## VSn2S5Se [P3m1]
r2SCAN+rVV10 results
calculated bandgap: 0.0 eV

## C20H17ClN2O4 [P1, No. 1], at 8 GPa
HSE06+D3 results
calculated bandgap: 3.9 eV

## Be2GeSiAs4 [P1, No. 1]
DFT-HSE06 results
calculated bandgap: 0.7 eV

## WHfAg2O6 [R3, No. 146]
M06-HF results
calculated bandgap: 10.6 eV

## AgInSe2 [P42/m]
DFT-HSE06 results
calculated bandgap: 3.2 eV
experiment: AgInSe2 (I-42d): band gap = 1.18 eV

## Nb5Mo4Co [P4/mmm]
DFT-PBEsol results
calculated bandgap: 0.0 eV

## Ba2CuInO3S [P4/nmm]
DFT-HSE06 results
calculated bandgap: 1.7 eV

## SnInS3 [C2/m, No. 12], in the InGeS3 lattice
evGW0@r2SCAN results
calculated bandgap: 2.0 eV

## MnGa4 [Im-3m], +1.5% shear strain between [110] and [001]
DFT (LDA) results
remark: not the ground state
calculated bandgap: 0.0 eV
experiment: unstrained MnGa4 (Im-3m): band gap = 0 eV (a metal, no gap)

## MoV2S4Se2 [P3m1, No. 156]
WC results
calculated bandgap: 0.0 eV

## C7H10Se5 [P1]
DFT-HSE06 results
calculated bandgap: 2.4 eV

## V2S3 [R-3c, No. 167]
HSE03 results
calculated bandgap: 0.0 eV

## Co5Ir [P4/mmm]
SCAN results
calculated bandgap: 0.0 eV

## MnPt3Co2 [Pmm2]
DFT-PBEsol results
calculated bandgap: 0.0 eV

## TiSe3 [Cmcm, No. 63], +1.2% (010) biaxial strain
HSE06+D3(BJ) results
calculated bandgap: 0.4 eV

## In4AsPSb2 [I-4, No. 82], +0.75% shear deformation between [001] and [110]
DFT-HSE06 results
calculated bandgap: 0.5 eV

## PtRh2Mo [Pmm2, No. 25], under uniaxial strain of +0.75% in the [010] direction
vdW-DF-C09 results
calculated bandgap: 0.0 eV

## In2Ni5 [Cccm, No. 66], -3% (001) biaxial strain
DFT-PBEsol results
calculated bandgap: 0.0 eV

## ordered Cd0.5Zn0.5Se [Pmc2_1, No. 26]
DFT (LDA) results
calculated bandgap: 0.6 eV
experiment: Cd0.5Zn0.5Se (alloy, F-43m): band gap = 2.1 eV (experimental value quoted from Adachi's 2009 compilation)

## Fe4UB [P6/mmm, No. 191]
DFT (LDA) results
remark: doubtful
calculated bandgap: 0.0 eV

## C4F12O5Sb2 [C2/c, No. 15], at 3 GPa
r2SCAN+D4 results
calculated bandgap: 4.8 eV

## Au2HfSe3 [C2/m]
DFT-HSE06 results
calculated bandgap: 1.2 eV

## Zr6CN4O [C2], +3% biaxial strain in the (001) plane
DFT-HSE06 results
calculated bandgap: 0.0 eV

## BiLa2As [P4/mmm, No. 123]
DFT-PBEsol results
calculated bandgap: 0.0 eV